{"formula": "Cu3Au-type Pt3V", "case": "under uniaxial strain of +3% in the [001] direction", "xc": "MEAM (force field)", "average volume per atom [Å3/atom]": 14.5, "experimental value": "unstrained Pt3V (Pm-3m): volume 14.49 Å³/atom (diffraction)"}
{"formula": "aluminium phosphate", "sg": "Cmmm", "xc": "LAK", "average volume per atom [Å3/atom]": 8.1, "experimental value": "AlPO4 (P3121): volume 12.86 Å³/atom (diffraction)"}
{"formula": "aluminum phosphide", "sg": "P4_2/mnm", "case": "ε_biax = +1% in the (100) plane", "xc": "BEEF-vdW", "average volume per atom [Å3/atom]": 22.0}
{"formula": "Li2SrTiO4 (lithium strontium titanium oxide)", "sg": "I-42m", "xc": "rigid-ion Morse (force field)", "average volume per atom [Å3/atom]": 12.3}
{"formula": "GaAlP2", "sg": "Pmc21", "xc": "DFT-r2SCAN", "average volume per atom [Å3/atom]": 20.4}
{"formula": "Hf3VPt4 intermetallic", "sg": "I4mm", "xc": "PET-OMAD-S (machine-learned potential)", "average volume per atom [Å3/atom]": 17.0}
{"formula": "CoZnSi", "sg": "P21/m", "xc": "DFT-PBEsol", "average volume per atom [Å3/atom]": 13.3}
{"formula": "magnesium germanium nitride", "sg": "P3m1", "case": "under uniaxial strain of -2% in the [0001] direction", "xc": "DFT-PBEsol", "average volume per atom [Å3/atom]": 11.8}
{"formula": "HfPtHg intermetallic", "sg": "P2_1/m", "xc": "DFT-HSE06", "average volume per atom [Å3/atom]": 18.8}
{"formula": "chromium dinitride", "sg": "P-6m2", "xc": "DFT-PBEsol", "average volume per atom [Å3/atom]": 7.7}
{"formula": "AlGaPBi", "sg": "Cc", "xc": "DFT-r2SCAN", "average volume per atom [Å3/atom]": 25.5}
{"formula": "lead diselenide", "sg": "Pa-3", "xc": "rev-vdW-DF2", "average volume per atom [Å3/atom]": 32.3}
{"formula": "SbS2", "sg": "C2/m", "case": "ε_biax = +1% in the (001) plane", "xc": "DFT (LDA)", "average volume per atom [Å3/atom]": 22.2}
{"formula": "La2AgIn3 intermetallic", "sg": "P3m1", "case": "under 6 GPa", "xc": "HISS", "average volume per atom [Å3/atom]": 25.5}
{"formula": "ordered Cd0.75Zn0.25O", "sg": "Pm", "xc": "optB88-vdW", "average volume per atom [Å3/atom]": 15.6}
{"formula": "Ba2CaS3 (barium calcium sulfide)", "sg": "P-3m1", "xc": "DFT-PBEsol", "average volume per atom [Å3/atom]": 28.5}
{"formula": "Hf2MoSb (hafnium molybdenum antimonide)", "sg": "P4/mmm", "xc": "DFT-r2SCAN", "average volume per atom [Å3/atom]": 19.8}
{"formula": "PdNiSn4 intermetallic", "sg": "P4/mmm", "case": "under 4 GPa", "xc": "DFT-PBEsol", "average volume per atom [Å3/atom]": 20.3}
{"formula": "wurtzite-derived Zn2PN3", "case": "under uniaxial strain of +2% in the [100] direction", "xc": "PET-OMat-S (machine-learned potential)", "average volume per atom [Å3/atom]": 10.9}
{"formula": "Ga2Cu2STe3", "sg": "C2", "xc": "PET-MAD-S 1.6 (machine-learned potential)", "average volume per atom [Å3/atom]": 25.0}
{"formula": "AlGa4N2As3", "sg": "R3m", "xc": "PET-MAD-S 1.6 (machine-learned potential)", "average volume per atom [Å3/atom]": 17.9}
{"formula": "V2Rh3Ir3", "sg": "P-6m2", "xc": "r2SCAN+SOC", "average volume per atom [Å3/atom]": 13.6}
{"formula": "Ag2MgSiS4", "sg": "I-42m", "case": "under 4 GPa", "xc": "DFT (LDA)", "average volume per atom [Å3/atom]": 19.5}
{"formula": "zirconium triselenide", "sg": "P2_1/m", "case": "under uniaxial strain of -1% in the [010] direction", "xc": "HSE06+D3(BJ)", "average volume per atom [Å3/atom]": 22.3, "experimental value": "unstrained ZrSe3 (P21/m): volume 23.74 Å³/atom (diffraction)"}